DFT results

rSCAN predicts that TiSi5N8 (F-43m, #216) (remark: doubtful) has a hole mass (harmonic mean over directions) of 0.850 m_e. PBE0@PBE predicts that magnesium metagermanate (P4mm, #99) (pressurized to 1.5 GPa) has a calculated band gap of 3.9 eV. Measurements on MgGeO3 (Pbca) at ambient pressure find an optical gap of 5.68 eV (polycrystal, 295 K, diffuse reflectance). DFT (r2SCAN) predicts that BaFe2Al2O7 (C2/c, #15) has a largest spin moment on one atom of 3.940 μB. GFN1-xTB (tight binding) gives a sheet of MoSSe (+0.75% uniaxial strain in its plane, at right angles to a shortest lattice vector) a hole mass (harmonic mean over directions) of 1.411 m_e, an energy relative to the unstrained cell of 0.423 meV/atom and a uniaxial stress, positive in tension of 0.557 N/m. DFT (r2SCAN) predicts that WC-type NbN (P-6m2) has a density of states at the Fermi level of 0.083 states/eV per atom. DFT-PBE gives KNaPbN2 (P-4m2, #115) (uniaxial strain ∥ [110]: +1.5%) a uniaxial stress, positive in tension of 1.386 GPa. DFT-PBEsol gives BaZn2Sn2 (P4/nmm, #129) (ε_biax = +2% in the (001) plane) an energy relative to the unstrained cell of 4.453 meV/atom and a mean in-plane stress, positive in tension of 1.605 GPa. DFT (LDA) gives TiNbN2 (P4/mmm, #123) (ε_biax = +2.4% in the (110) plane) a density of states within about 0.2 eV of the Fermi level of 0.487 states/eV per atom, a mean Fermi velocity of 7.282 10⁵ m/s, an energy relative to the unstrained cell of 26.79 meV/atom and a mean in-plane stress, positive in tension of 17.33 GPa. DFT-PBEsol predicts that HgZnTe2 (R3m, #160) (ε_biax = +2.4% in the (0001) plane) has a lowest optical phonon at the zone centre (negative if imaginary) of 24.55 cm⁻¹. SCAN predicts that Ru3SiGe4 (P3m1, #156) (-2.25% equibiaxial strain in (0001), other strain components zero) has a calculated band gap of 0.0 eV. PBE+D3 gives zinc germanium phosphide (Pna21, #33) a volume of 20 Å³/atom. Experiment gives ZnGeP2 (I-42d) a volume of 20.05 Å³/atom (diffraction). PET-OMAD-S (machine-learned potential) predicts that CuPt-ordered InGaAs2 has a volume of 26 Å³/atom.